Simulation summary

When ZrHfPt (P4/nmm) is calculated with DFT (PBEsol), the cell volume per atom is 19.1 A^3/atom.

When V4FeW3 (Im-3m) is calculated with OFR2, the ΔEf is -0.08 eV/atom.

We ran DFT (PBEsol) on Zr2Ta3Al (Cmmm) (remark: doubtful: the cell and its end members may not have kept one structure) and found that its E_mix (ref. Ta5Al and Zr5Al, both Cmmm) is 106.5 meV per atom.

We ran TASK on TeS2 (P41212) and found that its computed minimum direct band gap is 1.748 eV.

When V2Fe (P-3m1) (at 7.5 GPa) is calculated with r2SCAN-L, the density of states within about 0.2 eV of the Fermi energy is 0.511 states/eV per atom.

We ran DFT (PBEsol) on stannite Ag2ZnGeS4 and found that its cell volume per atom is 20.9 A^3/atom.

We ran PET-OMAD-S (machine-learned potential) on PdCuS2 (Pmna) and found that its ΔEf is -0.30 eV/atom.

We ran r2SCAN meta-GGA on Rb2PdH6 (Fm-3m) (+1.6% uniaxial strain along [110]) and found that its lowest optical-branch frequency at the BZ center (negative for an imaginary mode) is 74.26 cm⁻¹, its orientationally averaged electronic relative permittivity εr,∞ is 2.650 and its long-wavelength index of refraction (isotropic average) is 1.628.

When InGaZnO4 (R3m) (-1% biaxial strain in the (0001) plane) is calculated with SevenNet-0 (machine-learned potential), the cell volume per atom is 12.0 A^3/atom.

We ran optB88-vdW on Ni2SnIn (P4/mmm) and found that its density of states within about 0.2 eV of the Fermi energy is 0.362 states/eV per atom and its average electron speed at the Fermi level is 6.742 10⁵ m/s.

We ran optB88-vdW on Zn3InAlSe5S (R3) and found that its cell volume per atom is 24.8 A^3/atom.

When Pb3Ge5 (Pmm2) is calculated with DFT-LDA, the lowest optical-branch frequency at the BZ center (negative for an imaginary mode) is 25.18 cm⁻¹.

We ran DFT (PBEsol) on beta-Sn (I4_1/amd) ((100) plane strained biaxially by +1.2%) and found that its cell volume per atom is 27.0 A^3/atom. In the lab, unstrained Sn (I41/amd) shows a volume of 27.05 Å³/atom (diffraction).

When Sc5InYN7 (R3m) is calculated with HISS, the computed bandgap energy is 1.79 eV.

When Ta3TiCo2 (Fmm2) is calculated with r2SCAN meta-GGA, the density of states within about 0.4 eV of the Fermi energy is 0.971 states/eV per atom.

When Hf2GaC (P6_3/mmc) is calculated with r2SCAN meta-GGA, the electrical resistivity at 300 K is 19.0 μΩ-cm.